r²SCANh gives alpha-KLuW₂O₈ (remark: without LO-TO splitting) a highest zone-center phonon frequency of 961 cm-1.
Measurements on Li2Pd3B (P4332) find a volume of 12.83 Å³/atom (diffraction). DFT-LDA predicts that Li₂Pd₃B (#212) has a volume of 12.3 Å³/atom.
As measured, NaCrSi2O6 (C2/c) has a volume of 10.46 Å³/atom (diffraction). PBE+D3 predicts that NaCrSi2O6 (C2/c) has a volume of 10.6 Å³/atom.
r²SCANh predicts that Ca₁₂Al₁₄O₃₃ (#82) has a highest phonon at Γ with LO-TO splitting of 945 cm⁻¹.